delafossite LaCuO2, arsenic atom occupying a copper lattice site (As_Cu), site fraction 1/8
functional: AM05
remark: doubtful: differences from other cells or methods may come from unequal k-meshes, smearings or other settings
maximum local spin moment: 0.598 μ_B

Ta2VO6 (P42/mnm)
functional: r²SCAN+rVV10
remark: not the ground state
maximum local spin moment: 2.208 μ_B

A-site-ordered perovskite YMn3Al4O12, zinc atom occupying a manganese lattice site (Zn_Mn), site fraction 1/6
functional: LDA+U
remark: not the ground state
maximum local spin moment: 3.885 μ_B

trigonal Mn2SnF6 (No. 162)
functional: LDA
maximum local spin moment: 4.846 μ_B

melilite-type Ba2CoGe2O7
functional: r²SCAN+rVV10
maximum local spin moment: 2.549 μ_B
measured: ordered moment = 2.7 μB (melilite type, orthorhombic Cmm2 description, single crystal, for Co, 4 K, spherical neutron polarimetry)

orthorhombic Cs3RbBr4 (No. 65), tellurium atom occupying a bromine lattice site (Te_Br) (next to 5 Cs and 1 Rb), site fraction 1/16
functional: GGA-PBEsol
remark: doubtful: two programs disagree under PBEsol
maximum local spin moment: 0.754 μ_B

FeWO4Cl (P4/nmm), sheet, 2 layers
functional: r²SCAN+rVV10
remark: not the ground state
maximum local spin moment: 3.963 μ_B

triclinic NiCO5 (No. 1), two-dimensional crystal, 2-layer stack
functional: rVV10
remark: doubtful: the run may have ended in a false, metastable or unconverged electronic or spin state
maximum local spin moment: 1.101 μ_B

tetragonal Fe2HfF8 (No. 121), (110)-oriented surface, film thickness 3.5 Å
functional: PBEsol+U
maximum local spin moment: 3.738 μ_B

trigonal RbNiInCl6 (No. 149), (11-20)-oriented surface, film thickness 9.5 Å
functional: GGA-PBEsol
maximum local spin moment: 1.460 μ_B

rhombohedral cobalt metastannate (No. 148)
functional: revTPSS
maximum local spin moment: 2.621 μ_B

MnFe3CoNi (P4mm), (110) surface, 3.5 Å film
functional: GGA-PBEsol
maximum local spin moment: 3.642 μ_B

zircon-type samarium chromate(V)
functional: HSE
maximum local spin moment: 4.911 μ_B

monoclinic SrMoGeO5 (No. 15), neutral germanium vacancy (V_Ge), cell size N_atoms = 32
functional: GGA-PBEsol
maximum local spin moment: 0.000 μ_B

rhombohedral NiRhF6 (No. 148), (10-10)-oriented surface, film thickness 4.3 Å
functional: r²SCAN
maximum local spin moment: 1.885 μ_B

trigonal GaAl3As4 (No. 156), neutral arsenic vacancy (V_As) (site 4 of 8), cell size N_atoms = 64
functional: r²SCAN
maximum local spin moment: 0.093 μ_B

tetragonal Li2CrF6 (No. 136)
functional: PBEsol+U
maximum local spin moment: 2.042 μ_B

hexagonal Ta2NbVN4 (No. 187), (11-20)-oriented surface, film thickness 5.8 Å
functional: r²SCAN
remark: doubtful: differences from other cells or methods may come from unequal k-meshes, smearings or other settings
maximum local spin moment: 1.124 μ_B

trigonal RbFeGaF6 (No. 149)
functional: r²SCAN
maximum local spin moment: 3.605 μ_B

cubic Rb2CoF6 (No. 225)
functional: WC
remark: doubtful: the run may have ended in a false, metastable or unconverged electronic or spin state
maximum local spin moment: 3.229 μ_B

CoPt3 (Pm-3m), (111) surface, 11.1 Å film
functional: r²SCAN
maximum local spin moment: 2.309 μ_B

MnPt3O8, neutral platinum vacancy (V_Pt) in a sheet, cell size N_atoms = 36
functional: HSE
remark: not the ground state; doubtful
maximum local spin moment: 2.931 μ_B

hexagonal La3CoGaS7 (No. 173)
functional: PBEsol+U
maximum local spin moment: 2.615 μ_B

monoclinic NaLa2RuO6 (No. 14)
functional: optB88-vdW
remark: not the ground state
maximum local spin moment: 1.848 μ_B
measured: ordered moment = 1.87 μB (monoclinic double perovskite, for Ru, 4 K, neutron powder diffraction)